Calculated properties

MnP-type palladium monogermanide; DFT (PBEsol); cell volume per atom 15.8 Å3/atom; vs expt.: volume 15.75 Å³/atom (diffraction)
zircon-type yttrium orthovanadate; HSE06 hybrid DFT; cell volume per atom 13.2 Å3/atom; vs expt.: volume 13.28 Å³/atom (diffraction)
monoclinic Li2In2SiS6 (space group Cc, #9); HSE06+D3; cell volume per atom 20.7 Å3/atom; vs expt.: volume 21.87 Å³/atom (296 K, diffraction)
tetragonal Ru2Ge3; r2SCAN meta-GGA; cell volume per atom 15.3 Å3/atom; vs expt.: volume 14.76 Å³/atom (diffraction)
monoclinic aluminium iodide (space group P21/c, #14); r2SCAN meta-GGA; cell volume per atom 45.4 Å3/atom; vs expt.: volume 41.17 Å³/atom (diffraction)
hexagonal YCo3B2 (space group P6/mmm, #191); r2SCAN meta-GGA; cell volume per atom 10.8 Å3/atom; vs expt.: volume 11.18 Å³/atom (diffraction)
orthorhombic cesium tin triiodide (space group Pnma, #62); r2SCAN meta-GGA (remark: it relaxed far from the starting structure); cell volume per atom 47.3 Å3/atom; vs expt.: volume 43.59 Å³/atom (300 K, diffraction)
orthorhombic Cs2Cd3Te4 (space group Ibam, #72); DFT (PBEsol); cell volume per atom 37.3 Å3/atom; vs expt.: volume 37.08 Å³/atom (diffraction)
Cs2Ba3(P2O7)2 (space group P212121); BEEF-vdW; cell volume per atom 18.7 Å3/atom; vs expt.: volume 17.60 Å³/atom (296 K, diffraction)
rhombohedral titanium(III) fluoride; vdW-DF-cx; cell volume per atom 15.0 Å3/atom; vs expt.: volume 14.53 Å³/atom (diffraction)
orthorhombic chromium arsenide (space group Pnma, #62); SCAN; cell volume per atom 16.5 Å3/atom; vs expt.: volume 15.57 Å³/atom (diffraction)
tetragonal trinickel phosphide; r2SCAN0; cell volume per atom 10.6 Å3/atom; vs expt.: volume 10.98 Å³/atom (diffraction)
LuFeO3 orthoferrite; r2SCAN+U; cell volume per atom 11.0 Å3/atom; vs expt.: volume 10.94 Å³/atom (diffraction)
tetragonal OsAl2 (space group I4/mmm, #139); HSE06+D3; cell volume per atom 13.2 Å3/atom
CrVO4-type indium vanadate; optB86b-vdW; cell volume per atom 13.6 Å3/atom; vs expt.: volume 13.53 Å³/atom (diffraction)
tetradymite-type Sb2Te2Se (space group R-3m); optB88-vdW; cell volume per atom 31.7 Å3/atom; vs expt.: volume 30.32 Å³/atom (302 K, diffraction)